First-principles data

Crystal, Space group, System, Theory, Remark, Result, measured
NbW2, Fmmm, "(100) surface, 6.4 Å film", PBEsol, -, vacuum work function 3.66 eV, -
lithium chloride, #186, "(11-20)-oriented surface, 7.9 Å film", vdW-DF-cx, -, electron affinity (EA) 1.54 eV, -
intermetallic TaW2, #69, -, LDA, -, DOS within ~0.2 eV of EF 0.436 states/eV per atom; average Fermi velocity 8.217 10⁵ m/s, -
Hf4Zr2C3N3, #8, -, PBE, -, a 16.97 angstrom; b 3.270 angstrom; unit-cell parameter c 5.664 angstrom; interaxial angle β in the conventional cell 109.5 °, -
titanium molybdenum silicide (Ti2MoSi6), #21, "(001)-oriented surface, 6.5 Å film", PBE, -, DOS within ~0.2 eV of EF 0.893 states/eV per atom, -
beryllium tin phosphide (BeSnP2), -, "(110)-oriented film, about 10 Å thick (on the ordered crystal's own axes)", LDA, -, electron affinity (EA) 4.92 eV, -
hcp Cd, P63/mmc, -, CHGNet 0.3.0 (machine-learned potential), -, V/N 22.6 Å^3/atom, volume 21.59 Å³/atom (diffraction)
elpasolite Rb2KFeF6, -, "Sr at the K position, 1 in 4", PBEsol, -, computed widest gap in the density of states around EF 1.321 eV; computed HOMO-LUMO energy gap ΔEHL 0.000 eV, -
thallous oxide, #166, "2D sheet, 2 layers", PBEsol, -, computed electronic band gap 0.98 eV, -
intermetallic Ag3Pd, #221, -, EAM (force field), -, V/N 16.3 Å^3/atom, -
Cd12S9Te2Se, #157, -, Stillinger-Weber (force field), -, V/N 26.4 Å^3/atom, -
silver chromium disulfide, #160, "(11-20)-oriented surface, 3.5 Å film", PBE, -, largest atomic spin magnetic moment 2.629 μB, -
MoReS4, Pmma, "sheet, 2 layers", LDA, -, vacuum work function 4.67 eV, -
intermetallic Mn3Ir, #194, "(0001)-oriented surface, 5.9 Å film", LDA, doubtful, specific surface energy 3.40 J m⁻², -
SnGeSi2O8, C2, -, PBE, -, CBM effective mass 0.64 mₑ, -
2H-silicon carbide, -, "(10-10)-oriented surface, 5.4 Å film, hydrogen-capped", rSCAN, -, electron affinity (EA) 1.43 eV, -
defect stannite zinc indium selenide, -, -, r²SCAN, -, ΔHf -0.75 eV/atom, -
YZrCl2, R3m, "sheet, 1 layer", optB88-vdW, doubtful, vacuum work function 5.16 eV, -
Mo2S2SeTe, Pm, "sheet, 1 layer", HSE06@PBE, -, computed electronic band gap 1.95 eV, -
Cd5S3Se2, #160, "(11-20)-oriented surface, 4.3 Å film", PBE+D3(BJ), -, electron affinity (EA) 3.55 eV, -
1T'-molybdenum ditelluride, -, -, PET-MAD-S 1.6 (machine-learned potential), doubtful: it includes the strain energy of another functional's geometry, ΔHf -0.26 eV/atom, "formation enthalpy -84 kJ/mol (powder, 298.15 K, quoted from O'Hare and Hope)"
zirconium titanate, #119, "neutral vacancy on the O sublattice (next to 2 Ti and 1 Zr), under -1% of biaxial strain in the (001) plane, 30-atom cell, from the pure elements", PBE, doubtful: it includes the strain energy of another functional's geometry, E_form 5.08 eV, -
PtBiTe, P213, -, PBE, -, a 6.768 angstrom; crystallographic density Dx 11.39 g/cm^3; average nearest-neighbor distance ⟨dNN⟩ 2.789 angstrom; minimum atomic pair distance r_min 2.770 angstrom, "PtBiTe (maslovite, Pa-3): density 11.81 g/cm³ (calculated from X-ray cell)"
hafnium vanadium selenide (HfVSe4), #12, "2D sheet, 2 layers", rev-vdW-DF2, -, average nearest-neighbor distance ⟨dNN⟩ 2.557 angstrom; thickness between the outermost atoms 9.342 angstrom; average layer-to-layer distance 6.103 angstrom, -
Hf2ZrTiS8, P2/m, "sheet, 1 layer", r2SCAN+rVV10, doubtful: it includes the strain energy of another functional's geometry, ΔHf -1.72 eV/atom, -
Sr2SeS, P4/mmm, "(110) surface, 9.3 Å film", PBE+D3(BJ), -, electron affinity (EA) 2.05 eV, -
boron nitride, #187, -, r2SCAN+rVV10, -, V/N 8.7 Å^3/atom, BN (F-43m): volume 5.91 Å³/atom (diffraction)
PtGe4, P4/nbm, -, rev-vdW-DF2, -, DOS within ~0.2 eV of EF 0.410 states/eV per atom, -
Hf2Ta3Nb3C8, Cm, "O substituting for C (site 1 of 8), 12.5% O", r²SCAN, -, a 20.95 angstrom; b 3.179 angstrom; unit-cell parameter c 5.534 angstrom; ⟨d⟩ from the doped site to its 6 NNs 2.356 angstrom; relative change in mean atomic volume 0.011 %, -
Li, -, "(110) film, about 10 Å thick, with Na for the outermost Li", PBE, -, DOS within ~0.2 eV of EF 0.487 states/eV per atom, -
lanthanum cobalt carbide (LaCo2C2), #139, "neutral vacancy on the C sublattice, 25-atom cell, from the pure elements", PBE, doubtful: it includes the strain energy of another functional's geometry, E_form 0.46 eV, -
lanthanum aluminum gallium oxide (La3Al2GaO9), #164, -, PBE, -, "E_mix (ref. LaAlO3 and LaGaO3, both Pm-3m) -0.231 meV per atom", -